{"compound": "Cs2(NO2)Cl", "space_group": "Pmc21, no. 26", "method": "HSE06+D3", "energy of formation [eV per atom]": -1.41}
{"compound": "thallium indium sulfide-III", "method": "r²SCAN+rVV10", "energy of formation [eV per atom]": -0.71}
{"compound": "Mg2TiO4 (dimagnesium titanate)", "space_group": "Imma, no. 74", "method": "r²SCAN", "energy of formation [eV per atom]": -3.14, "experimental value": "Mg2TiO4 (Fd-3m): formation enthalpy -3.2041 eV/atom (298 K)"}
{"compound": "KMnInAs2 (potassium manganese indium arsenide)", "space_group": "P3m1, no. 156", "method": "r²SCAN", "energy of formation [eV per atom]": -0.55}
{"compound": "D019 yttrium trialuminide", "space_group": "P63/mmc, no. 194", "method": "r²SCAN+rVV10", "energy of formation [eV per atom]": -0.47, "experimental value": "formation enthalpy -185.6 kJ/mol (Calvet calorimetry)"}
{"compound": "Fe8Al3B6 (iron aluminum boride)", "space_group": "Cmmm, no. 65", "method": "r²SCAN", "energy of formation [eV per atom]": -0.25}
{"compound": "La10Dy2Al3Sn", "space_group": "Pm", "method": "r²SCAN", "energy of formation [eV per atom]": -0.32}
{"compound": "BaGa2PH2", "space_group": "Cm, no. 8", "method": "r²SCAN", "energy of formation [eV per atom]": -0.52}
{"compound": "BaSnH (barium tin hydride)", "space_group": "P21/m, no. 11", "method": "r²SCAN", "energy of formation [eV per atom]": -0.65}
{"compound": "mariinskite (beryllium chromite)", "method": "r²SCAN+U", "energy of formation [eV per atom]": -2.58}
{"compound": "BaRh4Sb12 (barium rhodium antimonide)", "space_group": "Im-3, no. 204", "method": "r²SCAN", "energy of formation [eV per atom]": -0.53}
{"compound": "KAuBr2 (potassium gold bromide)", "space_group": "I4/mcm, no. 140", "method": "r²SCAN+rVV10", "energy of formation [eV per atom]": -1.02}
{"compound": "Sn2(BO3)I", "space_group": "P321, no. 150", "method": "r²SCAN+rVV10", "energy of formation [eV per atom]": -1.64}
{"compound": "intermetallic LiMg2Ir", "space_group": "Fm-3m, no. 225", "method": "LDA", "energy of formation [eV per atom]": -0.34}
{"compound": "IrTe2 (iridium ditelluride)", "space_group": "C2/m, no. 12", "method": "r²SCAN+rVV10", "energy of formation [eV per atom]": -0.34}
{"compound": "RaAsS3", "space_group": "P21/c", "method": "r²SCAN+rVV10", "energy of formation [eV per atom]": -1.14}